First-principles data

Task: estimate the r²SCAN+rVV10 result for trigonal Pb₂SiGeC₂ (#156) (remark: doubtful: it includes the strain energy of another functional's geometry).
Answer: energy of mixing from Pb2SiGe3 and Pb2SiC3 in the P3m1 structure -79.50 meV/atom

Task: estimate the HSEsol result for SiSe2 (C222).
Answer: calculated smallest direct gap 1.671 eV

Task: estimate the PET-MAD-S 1.6 (machine-learned potential) result for MgZrN2 (I41/amd) (-1% biaxial strain in the (001) plane).
Answer: volume 11.3 Å³ per atom

Q: What does HSE give for NiAs-type ScTe (P63/mmc) (-1% biaxial strain in the (11-20) plane)?
A: The density of states within about 0.2 eV of the Fermi level is 0.509 states/eV per atom, the energy relative to the unstrained cell is 1.891 meV/atom and the mean in-plane stress, positive in tension is -1.262 GPa.

Q: What does HSE12 give for tetragonal SrMgPtGe₂ (#119)?
A: The elastic constant C33 is 164.0 GPa, the elastic constant C44 is 58.96 GPa, the Poisson's ratio (Hill average) is 0.242, the longitudinal speed of sound in a polycrystal is 4.471 km/s, the transverse speed of sound in a polycrystal is 2.609 km/s and the elastic Debye temperature is 315.5 K.

Task: estimate the PET-OMat-S (machine-learned potential) result for Ta3W2Ti (P4/mmm) (remark: without LO-TO splitting).
Answer: highest zone-center phonon frequency 213 cm⁻¹

Q: What does HSE give for trigonal CaSn₂Te₃ (#164)?
A: The density is 5.597 g/cm³, the mean distance to the nearest neighbour is 3.191 Å, the lattice constant a is 4.513 Å, the lattice constant c is 11.11 Å and the mean distance from the Te site to its 6 nearest neighbours is 3.196 Å.

Q: What does HISS give for tetragonal SnZr₃ (#139) (remark: without LO-TO splitting)?
A: The highest zone-center phonon frequency is 219 cm⁻¹.

Q: What does GGA-PBEsol give for TlSe-type InGaTe2 (I4/mcm) (at 1 GPa) (remark: without LO-TO splitting)?
A: The highest zone-center phonon frequency is 221 cm⁻¹.

Task: estimate the HSE result for In4GaAs4Sb (R3m).
Answer: formation energy -0.31 eV per atom

Q: What does MS2 give for SrCoO6I (P312)?
A: The volume is 13.2 Å³ per atom.

Q: What does HSE give for monoclinic Li₅GaO₄ (#10) (in the Li₅InO₄ lattice)?
A: The calculated smallest direct gap is 4.784 eV.

Task: estimate the mBJ result for tetragonal ordered Sn₀.₅Ge₀.₅Se₂ (#82).
Answer: calculated band gap 2.22 eV

Q: What does vdW-DF-cx give for monoclinic CoPdZn₁₀ (#12)?
A: The density of states within about 0.4 eV of the Fermi level is 0.343 states/eV per atom.

Task: estimate the GGA-PBEsol result for CaMgIn2 (Fm-3m).
Answer: lowest optical phonon at the zone centre (negative if imaginary) 84.54 cm⁻¹

Task: estimate the PET-OMAD-S+D3(BJ) (machine-learned potential) result for 3R-WS2 (R3m) (+2.4% uniaxial strain along [1-100]).
Answer: volume 16.7 Å³ per atom
As measured, unstrained WS2 (R3m) has a volume of 17.74 Å³/atom (diffraction).

Q: What does r²SCAN give for PdPtNi8 (P4/m)?
A: The density of states within about 0.4 eV of the Fermi level is 1.164 states/eV per atom, the spin polarisation near the Fermi level is -73.29 %, the highest zone-centre vibration of the computed cell is 269.8 cm⁻¹, the largest spin moment on one atom is 0.829 μB and the energy of mixing from PtNi4 and PdNi4 in the I4/m structure is 0.675 meV/atom.

Q: What does r²SCAN0 give for tetragonal TiSi₂C₃ (#119)?
A: The calculated smallest direct gap is 2.588 eV.

Q: What does GGA-PBEsol give for tetragonal Na₂CdSiSe₄ (#82)?
A: The static dielectric constant is 9.5.

Q: What does r²SCAN give for tetragonal ordered Ba₀.₅Ca₁.₅Zn (#99) (remark: without LO-TO splitting)?
A: The highest zone-center phonon frequency is 170 cm⁻¹.

Task: estimate the r²SCAN result for cubic Li₂RuZnC₆N₆ (#225).
Answer: hole mass (harmonic mean over directions) 1.804 m_e

Task: estimate the vdW-DF-C09 result for CsAuF6 (R-3) (-1% biaxial strain in the (10-10) plane).
Answer: volume 15.5 Å³ per atom

Q: What does optB88-vdW give for trigonal AlAsSiSe (#156) (+2% axial strain along [11-20] at fixed cross-section) (remark: without LO-TO splitting)?
A: The highest zone-center phonon frequency is 484 cm⁻¹.

Q: What does r²SCAN give for rhombohedral CdIn₂SnO₆ (#146) (+3% axial strain along [1-100] at fixed cross-section)?
A: The static dielectric constant is 13.3.